DFT results

LiF (Fm-3m) by PBEsol, Reuss's bound at 300 K → Reuss-averaged bulk modulus at room temperature (PBEsol) 61 GPa; vs measured: bulk modulus = 67.1 GPa
Ca2MgNi3N3 (P4_2/mmc, no. 131) by PBEsol, Reuss's bound at 300 K → Reuss-averaged bulk modulus at room temperature (PBEsol) 109.2 GPa
CaPtAs (I4_1md, no. 109) by PBEsol, Reuss's bound at 300 K → Reuss-averaged bulk modulus at room temperature (PBEsol) 86 GPa
AcNbO4 (I41/a) by PBEsol, Reuss's bound at 300 K → Reuss-averaged bulk modulus at room temperature (PBEsol) 106 GPa
delta-YH2 (Fm-3m) by PBEsol, Reuss's bound at 300 K → Reuss-averaged bulk modulus at room temperature (PBEsol) 79 GPa; vs measured: bulk modulus = 85.34 GPa (polycrystal, resonant ultrasound spectroscopy)
Ba7Sr (Cmmm, no. 65) by PBEsol, Reuss's bound at 300 K → Reuss-averaged bulk modulus at room temperature (PBEsol) 9.1 GPa
BaBi3 (Pm-3m, no. 221) by PBEsol, Reuss's bound at 300 K → Reuss-averaged bulk modulus at room temperature (PBEsol) 41 GPa
YThCTe (R3m, no. 160) by PBEsol, Reuss's bound at 300 K → Reuss-averaged bulk modulus at room temperature (PBEsol) 96 GPa
BaNdBi6 (Fm-3m, no. 225) by PBEsol, Reuss's bound at 300 K → Reuss-averaged bulk modulus at room temperature (PBEsol) 49 GPa